cubic SrS(100)/cubic CsPbBr3(100) interface by r²SCAN+rVV10 with HSE06 band edges -> valence band offset of SrS with respect to CsPbBr3 -1.07 eV, conduction band offset of SrS with respect to CsPbBr3 1.32 eV
Rh(111) on SrHfO3(001) (orthorhombic perovskite structure) by r²SCAN+rVV10 with HSE06 band edges -> n-SBH 2.30 eV
monoclinic NbSb2(001)/cubic Lu2O3(110) junction by r²SCAN+rVV10 (remark: this method failed a lab check: work of separation) -> work of separation 1.77 J m-2
cubic magnesium dioxide by r²SCAN -> calculated bandgap energy 4.7 eV [experiment: MgO2 (Pa-3): optical gap = 4.41 eV (nanostructure, UV-Vis absorption)]
trigonal HfSe2(0001)/tetragonal SnO2(100) junction by r²SCAN+rVV10 -> work of separation 0.305 J m-2, shortest nearest-neighbor distance across the interface 3.12 angstrom, interfacial dipole shift -0.550 eV
cubic TiW(110) [bcc (110)]/cubic TiC(100) junction, lattice match 2 by r²SCAN+rVV10 -> work of separation 4.37 J m-2, shortest nearest-neighbor distance across the interface 2.11 angstrom, contact potential difference Φ(TiW) − Φ(TiC) 0.0435 eV
hexagonal Y5Si3(10-10)/tetragonal LaCuOSe(100) junction by r²SCAN+rVV10 (remark: this method failed a lab check: work of separation) -> work of separation 1.91 J m-2
cubic Pt(111)/hexagonal BeO(0001)B, lattice match 3 by r²SCAN+rVV10 with HSE06 band edges (remark: this method failed a lab check: a barrier's change between two metals on one substrate) -> n-SBH 5.51 eV, p-SBH 4.08 eV